DFT results

Calculations on Cu2Ni2Ru (C2/m) (-3% biaxial strain in the (100) plane) with DFT-PBEsol yield a volume of 11.2 A^3/atom. Calculations on Fe6Ge4Li (R-3m) (-1.5% biaxial strain in the (0001) plane) with DFT-PBEsol yield a volume of 12.1 A^3/atom. When unstrained Fe6Ge4Li (R-3m) is measured, the volume is 13.13 Å³/atom (diffraction). Calculations on N2NbTi (C2/m) with DFT-PBEsol yield a D(E) averaged from about 0.2 eV below to about 0.2 eV above EF of 0.411 states/eV per atom. Calculations on MgO8Sn7 (I4mm) with MACE-MPA-0+D3(BJ) (machine-learned potential) (remark: without LO-TO splitting) yield a highest-frequency Γ mode without LO–TO splitting of 571 cm-1. With DFT-PBE, we obtain for Zn3P2O8 (C2/c) (+1.2% uniaxial strain along [001]) a calculated band gap of 3.41 eV. Calculations on cesium silver antimony chloride double perovskite (Fm-3m) (+3% biaxial strain in the (001) plane) with DFT-r2SCAN yield a calculated band gap of 1.37 eV. Calculations on AgAuCu2Sn4 (P3m1) with WC yield a D(E) averaged from about 0.2 eV below to about 0.2 eV above EF of 0.374 states/eV per atom. With WC, we obtain for NaAgNb2O6 (R3) (remark: doubtful) an orientationally averaged effective hole mass (harmonic average) of 2.130 m₀.